Calculated properties

crystal & symmetry & method & average volume per atom [A^3/atom] & expt. \\
\hline
K3La2CeO6 & C2/m & r²SCAN+U & 18.4 & - \\
monoclinic C$_{16}$H$_{16}$ClNO$_{3}$S & P2$_{1}$ & r²SCAN+rVV10 & 9.9 & - \\
trigonal lithium cerium copper phosphide LiCeCuP$_{2}$ & P3m1 & r2SCAN meta-GGA & 18.1 & - \\
tetragonal Ba-Au-Ga-Sn compound Ba$_{2}$Au$_{3}$GaSn$_{4}$ & P$\bar{4}$m2 & r2SCAN meta-GGA & 26.4 & - \\
tetragonal Co$_{4}$La$_{2}$GeSi$_{3}$ & P4mm & r2SCAN meta-GGA & 16.5 & - \\
tetragonal barium zinc indium germanide Ba$_{2}$Zn$_{3}$InGe$_{4}$ & P$\bar{4}$m2 & r2SCAN meta-GGA & 22.8 & - \\
orthorhombic Hf-V-Ga compound HfV$_{6}$Ga$_{6}$ & Immm & r2SCAN meta-GGA & 15.5 & - \\
TlAgPuBr6 & P-31c & r²SCAN+rVV10 & 34.7 & - \\
Ti5Te6Se2 & C2/m & r²SCAN+rVV10 & 24.9 & - \\
K3TcO3 & Cmcm & r2SCAN meta-GGA & 20.4 & - \\
monoclinic C$_{18}$H$_{12}$Br$_{2}$ & P2$_{1}$/c & r²SCAN+rVV10 & 10.6 & - \\
triclinic rubidium platinum fluoride RbPtF$_{6}$ & P$\bar{1}$ & r2SCAN meta-GGA & 15.7 & - \\
orthorhombic Zr-Co-Rh compound Zr$_{6}$CoRh$_{5}$ & Immm & r2SCAN meta-GGA & 17.6 & - \\
triclinic C$_{16}$H$_{14}$F$_{3}$NO$_{3}$ & P$\bar{1}$ & r²SCAN+rVV10 & 9.2 & - \\
triclinic V$_{2}$MgO$_{2}$F$_{6}$ & P1 & r²SCAN+U & 14.6 & - \\
tetragonal Hf-Zn-Al compound HfZnAl$_{2}$ & P4/mmm & r2SCAN meta-GGA & 16.3 & - \\
orthorhombic Ba-Ca-Mg compound BaCa$_{4}$Mg$_{2}$ & Cmmm & r2SCAN meta-GGA & 42.1 & - \\
tetragonal Nb-Zn-Ga compound NbZnGa$_{2}$ & P4/mmm & r2SCAN meta-GGA & 15.3 & - \\
Gd2Nb3Ge4 & Pnma & r2SCAN meta-GGA & 19.1 & - \\
orthorhombic cadmium aluminum sulfide CdAl$_{4}$S$_{7}$ & Pmn2$_{1}$ & r²SCAN+rVV10 & 25.1 & - \\
tetragonal Ba-Ag-Ga-Sn compound Ba$_{2}$Ag$_{4}$GaSn$_{3}$ & P$\bar{4}$m2 & r2SCAN meta-GGA & 26.1 & - \\
monoclinic indium ruthenium fluoride InRuF$_{6}$ & C2/m & r²SCAN+rVV10 & 13.1 & - \\
orthorhombic rhodium indium germanide Rh$_{2}$InGe & Pmmn & r2SCAN meta-GGA & 17.2 & - \\
monoclinic gold antimonide Au$_{7}$Sb & C2/m & r2SCAN meta-GGA & 18.5 & - \\
trigonal thallium tin vanadium fluoride Tl$_{3}$SnV$_{2}$F$_{9}$ & P$\bar{3}$m1 & r²SCAN+U & 16.4 & - \\
trigonal Fe-Co-Ir compound Fe$_{4}$CoIr$_{7}$ & P$\bar{3}$m1 & r2SCAN meta-GGA & 13.4 & - \\
monoclinic radium chromium fluoride RaCrF$_{6}$ & C2/m & r²SCAN+U & 14.7 & - \\
cubic Pd-Mn-In compound Pd$_{2}$MnIn & Fm$\bar{3}$m & r2SCAN meta-GGA & 16.2 & - \\
orthorhombic lithium strontium niobium oxide Li$_{6}$Sr$_{3}$Nb$_{2}$O$_{11}$ & Pmma & r2SCAN meta-GGA & 11.6 & volume 11.65 Å³/atom (298 K, diffraction) \\
Ca2FeMoO6 & C2/m, no. 12 & r²SCAN+U & 11.8 & Ca2FeMoO6 (P21/c): volume 11.52 Å³/atom (diffraction) \\
orthorhombic La-Cu-Au compound La$_{2}$Cu$_{3}$Au & Fmmm & r2SCAN meta-GGA & 21.7 & - \\
rhombohedral gadolinium lutetium arsenide GdLuAs$_{2}$ & R$\bar{3}$m & r2SCAN meta-GGA & 24.2 & - \\